Calculated properties

When CoPdNi₂Si₄ (Pm, No. 6) is calculated with r²SCAN, the unit cell dimension a is 5.293 angstrom, the unit cell dimension b is 3.256 angstrom, the lattice constant c is 5.807 angstrom and the lattice angle β of the conventional cell is 90.39 deg.

When a (100)-oriented surface of Ca₃Rh (Pnma, No. 62) (t_film = 7.6 Å) is calculated with GGA-PBEsol, the calculated electronic band gap is 0.00 eV.

We ran PET-MAD-S 1.6+D3(BJ) (machine-learned potential) on CsNaLi4Bi2 (P3m1) and found that its G_VRH is 11.17 GPa, its isotropic Young's modulus in the Voigt–Reuss–Hill (VRH) scheme is 27.46 GPa, its single-crystal elastic constant C11 is 50.86 GPa, its single-crystal elastic constant C12 is 7.12 GPa, its single-crystal elastic constant C13 is 2.76 GPa and its single-crystal elastic constant C33 is 30.69 GPa.

When V_Se⁰ (site 3 of 4) in Hf₃PtSe₈ (C2/m, No. 12) (calculated in a cell of 36 atoms) is calculated with rVV10 (remark: doubtful), the net magnetic moment of the simulation cell (spin only) is 0.222 μ_B and the maximum local spin moment is 0.074 μ_B.

We ran GGA-PBEsol on V_Br⁰ in Sr₂SbBr (R3̄m, No. 166) (28-atom cell, chemical potentials of the pure elements) (remark: doubtful) and found that its energy of formation is 4.00 eV.

We ran TM on a (110)-oriented surface of WRhPt₃Ni (Cmcm, No. 63) (t_film = 8.1 Å) and found that its average DOS within approximately ±0.2 eV of the Fermi level is 1.107 states/eV per atom, its spin polarisation near the Fermi level is -12.16 % and its maximum local spin moment is 0.774 μ_B.

We ran WC on Na_Mo (6-fold site) in β′-MoO₃ (P2₁/c, No. 14) (on 1 of 8 sublattice sites) (remark: doubtful: it includes the strain energy of another functional's geometry) and found that its energy of substitution is 11.25 eV.

When ScPt₂Ge (Cmcm, No. 63) is calculated with PET-OMAD-S (machine-learned potential), the formation energy per atom is -1.01 eV atom⁻¹.

When ScInGe₂O₇ (C2, No. 5) is calculated with r²SCAN, the unit cell dimension a is 6.657 angstrom, the unit cell dimension b is 8.754 angstrom and the lattice constant c is 4.924 angstrom.

We ran MS-B86bl on a (001)-oriented surface of SrGeSe₃ (C2/m, No. 12) (t_film = 18.8 Å) and found that its ionization energy is 4.91 eV.

When a (100)-oriented surface of anti-ThCr2Si2-type Gd₂BiO₂ (t_film = 5.8 Å) is calculated with r²SCAN, the surface energy is 1.02 J m⁻².

We ran DFT-LDA on the (11-20) surface of In5N4P (R3m) (3.6 Å film) and found that its calculated smallest valence-to-conduction band gap at the same k-point is 1.538 eV.

We ran DFT-LDA on TiVO₄ (Pmc2₁, No. 26) (remark: doubtful: it includes the strain energy of another functional's geometry) and found that its formation energy per atom is -2.98 eV atom⁻¹.

When BaCu₂Se₂ (P3̄m1, No. 164) is calculated with PET-MAD-S 1.6 (machine-learned potential), the average volume per atom is 22.7 A^3/atom. Experiment gives BaCu2Se2 (Pnma) a volume of 21.75 Å³/atom (diffraction).

When Sn4SiCGe4 (P1) is calculated with GGA-PBEsol, the average volume per atom is 23.7 A^3/atom.

When the (110) surface of MnFe3 (P4/mmm) (5.9 Å film) is calculated with GGA-PBEsol (remark: doubtful), the net magnetization is 1.40 Bohr magnetons per atom.